SrZn<sub>5</sub> (space group #191) by r²SCAN -> bulk modulus B 65 GPa
SrY<sub>2</sub>ZrN<sub>4</sub> (space group #65) by r²SCAN -> area-averaged γ of the equilibrium crystal shape (ECS) 0.93 J m-2, area fraction of the dominant facet family in the Wulff shape 67 %, flatness of the Wulff polyhedron 1.02, elongation of the Wulff shape 1, equilibrium crystal shape (ECS) sphericity Ψ 0.81, energy of formation of a 5 nm nanocrystal -1.618 eV per atom
Cu<sub>2</sub>BeGeSe<sub>4</sub> (112) (space group #121) by r²SCAN -> surface energy σ 0.44 J m-2
Ni<sub>4</sub>Ga<sub>3</sub>Ge<sub>4</sub> (space group #166) by DFT-LDA -> calculated density 7.94 g/cm³, formation energy with respect to competing phases 15 meV atom⁻¹, DOS(E<sub>F</sub>) 0.35 per eV per atom
Ti3P-type Ta<sub>3</sub>Si, isolated Mg impurity by r²SCAN -> magnesium heat of solution 1.37 eV, dissolution energy of magnesium at saturation 1.37 eV, ΔV<sub>rel</sub>(Mg) 1.1 Å³, binding energy between a vacancy and a solute Mg atom 0.39 eV
LaI2Br (space group Cmcm), (021) surface by r2SCAN+rVV10 -> surface energy σ 0.09 J m-2
Hg<sub>3</sub>Ga<sub>2</sub>S<sub>6</sub> (space group #144), no spin by r²SCAN -> ΔH<sub>f</sub> -0.49 eV per atom
BaTh2N3 (space group P-3m1), (0001) surface by r²SCAN -> surface energy σ 0.78 J m-2
TaTeS (space group P-3m1), (0001) surface by optB86b-vdW -> work function φ 4.98 eV
AlV<sub>2</sub>O<sub>5</sub> (space group #63) by r2SCAN+rVV10 -> magnetization M 0.00 μ_B/atom
Ag<sub>7</sub>ZnGa<sub>7</sub>MoTe<sub>4</sub>S<sub>12</sub> (space group #1) by r²SCAN -> magnetization M 0.00 μ_B/atom
ScZr<sub>4</sub>Co<sub>2</sub>Ni<sub>3</sub>Sn<sub>5</sub> (221) (space group #5) by r²SCAN -> surface energy σ 1.75 J m-2
CsLiAl<sub>3</sub>SbTe<sub>4</sub> (space group #25) by optB86b-vdW -> ΔH<sub>f</sub> -0.63 eV per atom
Zr<sub>5</sub>PbB<sub>8</sub>Bi (0001) (space group #156) by r2SCAN+rVV10 -> surface energy σ 0.23 J m-2
Cu<sub>2</sub>ZnGeSe<sub>2</sub>S<sub>2</sub> (010) (space group #31) by the study of adsorption in HSE06+D4 (starting from r2SCAN's structures) -> H* adsorption energy ΔE<sub>ads</sub> (hybrid DFT, HSE06+D4) 1.11 eV
K<sub>2</sub>ZnO<sub>2</sub> (110) (space group #139) by r²SCAN (remark: on (110), C next to K and Zn, H to O) -> r2SCAN final-state (FS) energy of CH<sub>4</sub> split into neighbouring adsorbates 0.18 eV
KMoO<sub>3</sub> (100) (space group #221) by r²SCAN -> surface energy σ 0.92 J m-2
VSi<sub>2</sub> (vanadium disilicide) (space group #63) by r²SCAN -> cell volume per atom 12.8 Å^3/atom [measured: VSi2 (P6422): volume 12.82 Å³/atom (diffraction)]
La2Ir (space group Pnma) by revTPSS -> ΔH<sub>f</sub> -0.42 eV per atom
Sc<sub>4</sub>TeSe<sub>2</sub> (space group #63) by r2SCAN+rVV10 -> ΔH<sub>f</sub> -1.40 eV per atom
Zr<sub>6</sub>In<sub>2</sub>C (space group #225) by r²SCAN -> cell volume per atom 20.7 Å^3/atom
Ca<sub>2</sub>PaN<sub>3</sub> (space group #15) by r²SCAN -> cell volume per atom 15.2 Å^3/atom
BaZn<sub>3</sub>(NH<sub>2</sub>)<sub>3</sub>F<sub>5</sub> (space group #1) by r²SCAN -> cell volume per atom 13.1 Å^3/atom
TiTa<sub>35</sub>InSi<sub>17</sub>C<sub>18</sub> (space group #156) by r²SCAN -> bulk modulus B 230 GPa